First-principles data

Task: estimate the HSE06 result for the magnesium scandium oxide MgSc₂O (space group R3̄m).
Answer: lowest optical-branch frequency at the BZ center (negative for an imaginary mode) 136.2 1/cm

Task: estimate the PBEsol result for IrPdCuGa intermetallic (space group F4̄3m) (at a pressure of 2.5 GPa).
Answer: lowest optical-branch frequency at the BZ center (negative for an imaginary mode) 152.1 1/cm

Task: estimate the HSE06 result for Ta₃RhPt₂ intermetallic (space group P4/mmm).
Answer: electronic density of states near the Fermi level (within about 0.2 eV) 0.493 states/eV per atom

Task: estimate the PBEsol result for the barium manganese germanide BaMnGe (space group P4/nmm) (under biaxial strain of -2% in the (100) plane).
Answer: magnetic moment per atom 0.75 Bohr magnetons per atom

Task: estimate the optB88-vdW result for Pb₃SiGe₄ (space group Amm2) (in the unit cell of Sn₃SiGe₄).
Answer: calculated energy gap 0.00 eV

Q: What does TASK give for LaPdGaSn intermetallic (space group R3m) (in the unit cell of LaPdGaAl)?
A: The electronic density of states near the Fermi level (within about 0.2 eV) is 0.396 states/eV per atom and the average electron speed at the Fermi level is 6.512 10⁵ m/s.

Q: What does r²SCAN give for Ta3NbW4 (space group P4/mmm)?
A: The electronic density of states near the Fermi level (within about 0.2 eV) is 0.698 states/eV per atom.

Task: estimate the LDA result for Mo2SeTe3 (space group Pm) (-3% uniaxial strain along [100]).
Answer: cell volume per atom 23.6 Å^3/atom

Task: estimate the LDA result for ordered Cd₀.₇₅Hg₀.₂₅S₀.₇₅Se₀.₂₅ (space group R3m).
Answer: calculated minimum vertical band gap 0.307 eV

Task: estimate the revTPSS result for the zirconium selenide Zr₂Se (space group P6₃/mmc).
Answer: electronic density of states near the Fermi level (within about 0.2 eV) 0.517 states/eV per atom

Q: What does PBEsol give for CrAlF6 (space group R-3)?
A: The lowest optical-branch frequency at the BZ center (negative for an imaginary mode) is 122.4 1/cm.

Q: What does PBEsol+D3 give for tetragonal rutile tin dioxide (+3.6% (110) biaxial strain, out-of-plane dimension fixed)?
A: The E_strain is 48.23 meV per atom and the direction-averaged in-plane stress σip (positive for tension) is 16.27 GPa.

Q: What does HSE06 give for chalcopyrite AgAlS2 (space group I-42d)?
A: The cell volume per atom is 21.4 Å^3/atom.
Experiment gives it a volume of 20.80 Å³/atom (diffraction).

Q: What does PET-OMAD-S (machine-learned potential) give for Sr4MgSe5 (space group R-3m)?
A: The Hill-averaged shear modulus GH is 26.15 GPa, the isotropic Young's modulus in the Voigt–Reuss–Hill (VRH) scheme is 66.02 GPa, the elastic modulus C11 is 76.25 GPa, the elastic modulus C12 is 29.25 GPa, the elastic modulus C13 is 32.51 GPa and the elastic modulus C33 is 75.77 GPa.

Task: estimate the PBEsol result for the barium copper arsenide BaCu₄As₂ (space group Cmmm) (under biaxial strain of -1.2% in the (100) plane).
Answer: calculated energy gap 0.00 eV

Q: What does HSE06 give for ZnO (space group F-43m) (+2.4% uniaxial strain along [001], other dimensions held)?
A: The ⟨dNN⟩ is 1.995 Å, the shortest O–X distance (X in the first shell) is 1.995 Å and the longest O bond length in the first coordination shell is 1.995 Å.

Q: What does r²SCAN give for MgTeSe₄ (space group P2/c)?
A: The calculated energy gap is 0.00 eV.

Task: estimate the r²SCAN result for Ga₃AlNSb₃ (space group Cm).
Answer: calculated energy gap 0.00 eV

Q: What does r²SCAN give for ordered Mg₀.₅Cd₀.₂₅Zn₀.₂₅Se (space group P4̄m2) (under biaxial strain of -1% in the (110) plane)?
A: The lowest optical-branch frequency at the BZ center (negative for an imaginary mode) is 43.09 1/cm, the mean clamped-ion dielectric constant is 5.212 and the n_avg (long-wavelength limit, mean over directions) is 2.283.

Q: What does r²SCAN give for HfZr2PbO8 (space group I-42m) (at 5 GPa)?
A: The static dielectric constant is 54.5.

Q: What does GFN1-xTB (tight binding) give for SnSi₅C₆ (space group P3m1)?
A: The elastic modulus C13 is 82.60 GPa, the elastic modulus C33 is 424.6 GPa, the elastic modulus C44 is 96.80 GPa, the Poisson's ratio (Voigt–Reuss–Hill average) is 0.244, the Vickers hardness HV from an empirical formula is 18.76 GPa and the vL (polycrystal) is 9.628 km s⁻¹.

Task: estimate the r²SCAN-L result for In₂NP (space group R3m).
Answer: electronic density of states near the Fermi level (within about 0.2 eV) 0.082 states/eV per atom

Q: What does optB88-vdW give for the scandium ruthenium phosphide Sc₆RuP₂ (space group P6̄2m)?
A: The electronic density of states near the Fermi level (within about 0.2 eV) is 1.185 states/eV per atom.

Task: estimate the PET-OMat-S (machine-learned potential) result for anatase (titanium dioxide) (under biaxial strain of +0.8% in the (001) plane).
Answer: E_strain 1.364 meV per atom and direction-averaged in-plane stress σip (positive for tension) 2.325 GPa

Q: What does HSE06 give for SrInFeF6 (space group P3m1) (on the lattice of BaInFeF6)?
A: The lowest optical-branch frequency at the BZ center (negative for an imaginary mode) is -102.3 1/cm.

Task: estimate the PBEsol result for antiperovskite Co₃InN.
Answer: magnetic moment per atom 0.53 Bohr magnetons per atom

Q: What does PBEsol give for Si₅C₃Sn₂ (space group Imm2)?
A: The crystal density is 4.440 g cm⁻³, the ⟨dNN⟩ is 2.075 Å, the lattice parameter a is 3.102 Å, the lattice constant b is 22.47 Å, the c-axis length is 4.442 Å and the average nearest-neighbor distance around Sn (CN = 4) is 2.875 Å.

Q: What does PBEsol give for MgTiIrAl intermetallic (space group F4̄3m)?
A: The cell volume per atom is 14.8 Å^3/atom.

Task: estimate the PBEsol result for L12 CrNi₃ (space group Pm3̄m).
Answer: formation enthalpy 0.00 eV atom⁻¹

Task: estimate the PBEsol result for Rb2Sc2F4Br3Cl (space group I4mm) (-1.5% biaxial strain in the (001) plane).
Answer: calculated energy gap 3.57 eV

Q: What does r²SCAN give for ordered V₂Ge₀.₅Si₀.₅N (space group P6̄m2)?
A: The lattice parameter a is 2.953 Å, the c-axis length is 11.98 Å, the crystal density is 6.103 g cm⁻³ and the ⟨dNN⟩ is 2.147 Å.

Task: estimate the r²SCAN+D3(BJ) result for the gold silver indium antimonide Au₂Ag₈InSb (space group C2/m) (at a pressure of 5 GPa).
Answer: cell volume per atom 17.2 Å^3/atom